LuLaO3 [R-3] | r²SCAN | shear modulus (Hill average): 50.21 GPa | Young's modulus (Hill average): 133.6 GPa | elastic constant C11: 238.5 GPa | elastic constant C12: 128.8 GPa | elastic constant C13: 88.75 GPa | elastic constant C33: 147.2 GPa
AgGe2As3 [Cc] | MACE-MPA-0 (machine-learned potential) | shear modulus (Hill average): 12.51 GPa | Young's modulus (Hill average): 34.58 GPa | Poisson's ratio (Hill average): 0.382 | longitudinal speed of sound in a polycrystal: 3.484 km/s | transverse speed of sound in a polycrystal: 1.523 km/s | elastic Debye temperature: 176.2 K
In4AgCuSb2Se4 [C222] | PET-MAD-S 1.6 (machine-learned potential) | shear modulus (Hill average): 16.69 GPa | Young's modulus (Hill average): 44.89 GPa | highest zone-centre vibration of the computed cell: 198.1 cm⁻¹ | Poisson's ratio (Hill average): 0.345 | longitudinal speed of sound in a polycrystal: 3.522 km/s | transverse speed of sound in a polycrystal: 1.713 km/s
rock-salt VN [Fm-3m] | GFN1-xTB (tight binding) | shear modulus (Hill average): 46.70 GPa | Young's modulus (Hill average): 127.6 GPa | elastic constant C11: 209.8 GPa | elastic constant C12: 133.0 GPa | elastic constant C44: 53.23 GPa | Poisson's ratio (Hill average): 0.366; vs expt.: shear modulus 159 GPa (isotropic average), Young's modulus 357 GPa (NaCl type); VN (Fm-3m): C11 533 GPa (film, line-focus acoustic microscopy), C44 133 GPa (film, line-focus acoustic microscopy), Poisson's ratio 0.256 (film, VRH average of measured elastic constants); VN (cubic, Fm-3m): C12 121 GPa (epitaxial single-crystal film on MgO(001), 1.2 um thick, SAW velocity directional variation)
Ni2PdTi2 [P4/mbm] | EAM (force field) | shear modulus (Hill average): 33.85 GPa | Young's modulus (Hill average): 93.04 GPa | elastic constant C11: 153.5 GPa | elastic constant C12: 99.80 GPa | elastic constant C13: 118.0 GPa | elastic constant C33: 132.8 GPa
InTl5Au6Ba2 [Pm] | SevenNet-l3i5 (machine-learned potential) | shear modulus (Hill average): 6.66 GPa | Young's modulus (Hill average): 18.74 GPa | highest zone-centre vibration of the computed cell: 104.9 cm⁻¹ | energy of mixing from BaAu3In3 and BaAu3Tl3 in the Pmmn structure: 3.162 meV/atom | Poisson's ratio (Hill average): 0.407 | longitudinal speed of sound in a polycrystal: 1.957 km/s
Cu3Ni2Mg [R-3m] | MACE-MPA-0 (machine-learned potential) | shear modulus (Hill average): 49.11 GPa | Young's modulus (Hill average): 129.8 GPa | elastic constant C11: 197.4 GPa | elastic constant C12: 99.32 GPa | elastic constant C13: 66.68 GPa | elastic constant C33: 232.2 GPa
AgMgBaGe2 [I-4m2] | PET-OMAD-S (machine-learned potential) | shear modulus (Hill average): 36.02 GPa | Young's modulus (Hill average): 88.39 GPa | elastic constant C11: 99.34 GPa | elastic constant C12: 23.59 GPa | elastic constant C13: 37.19 GPa | elastic constant C33: 91.09 GPa
GaIn3P3Sb [Amm2] | GGA-PBEsol | shear modulus (Hill average): 31.56 GPa | Young's modulus (Hill average): 81.04 GPa | Poisson's ratio (Hill average): 0.284 | Vickers hardness (empirical estimate): 4.766 GPa | longitudinal speed of sound in a polycrystal: 4.571 km/s | transverse speed of sound in a polycrystal: 2.512 km/s
Ag5Mg5SrBa [Pmmm] | SevenNet-0 (machine-learned potential) | shear modulus (Hill average): 18.21 GPa | Young's modulus (Hill average): 48.01 GPa | highest zone-centre vibration of the computed cell: 257.6 cm⁻¹ | energy of mixing from Sr2Mg5Ag5 and Ba2Mg5Ag5 in the Pmmm structure: -0.530 meV/atom | Poisson's ratio (Hill average): 0.318 | longitudinal speed of sound in a polycrystal: 3.688 km/s
In5CP4 [I4/m] | PET-OMAD-S (machine-learned potential) | shear modulus (Hill average): 36.66 GPa | Young's modulus (Hill average): 95.76 GPa | elastic constant C11: 145.3 GPa | elastic constant C12: 57.16 GPa | elastic constant C13: 41.55 GPa | elastic constant C33: 169.9 GPa
Co2Rh3IrRu4 [C2] | PET-OMat-S (machine-learned potential) | shear modulus (Hill average): 155.1 GPa | Young's modulus (Hill average): 386.5 GPa | highest zone-centre vibration of the computed cell: 229.8 cm⁻¹ | energy of mixing from Ru2Rh2Co and Ru2Ir2Co in the Immm structure: -3.581 meV/atom | Poisson's ratio (Hill average): 0.246 | longitudinal speed of sound in a polycrystal: 6.012 km/s
Al5As4Sb [Imm2] | r²SCAN | shear modulus (Hill average): 42.12 GPa | Young's modulus (Hill average): 105.6 GPa | Poisson's ratio (Hill average): 0.253 | Vickers hardness (empirical estimate): 6.360 GPa | longitudinal speed of sound in a polycrystal: 5.763 km/s | transverse speed of sound in a polycrystal: 3.314 km/s
Y2MgBaO5 [Immm] | GGA-PBEsol | shear modulus (Hill average): 79.42 GPa | Young's modulus (Hill average): 199.6 GPa | Poisson's ratio (Hill average): 0.257 | longitudinal speed of sound in a polycrystal: 6.505 km/s | transverse speed of sound in a polycrystal: 3.723 km/s
BaSr3Cu2O6 [C2] | MACE-MPA-0 (machine-learned potential) | shear modulus (Hill average): 50.74 GPa | Young's modulus (Hill average): 128.8 GPa | highest zone-centre vibration of the computed cell: 472.3 cm⁻¹ | energy of mixing from Ba2CuO3 and Sr2CuO3 in the Immm structure: 18.82 meV/atom | Poisson's ratio (Hill average): 0.270 | longitudinal speed of sound in a polycrystal: 5.397 km/s
TaV2Mn3 [P4/mmm] | MACE-MPA-0 (machine-learned potential) | shear modulus (Hill average): 85.47 GPa | Young's modulus (Hill average): 230.0 GPa | elastic constant C11: 430.1 GPa | elastic constant C12: 132.0 GPa | elastic constant C13: 177.2 GPa | elastic constant C33: 396.2 GPa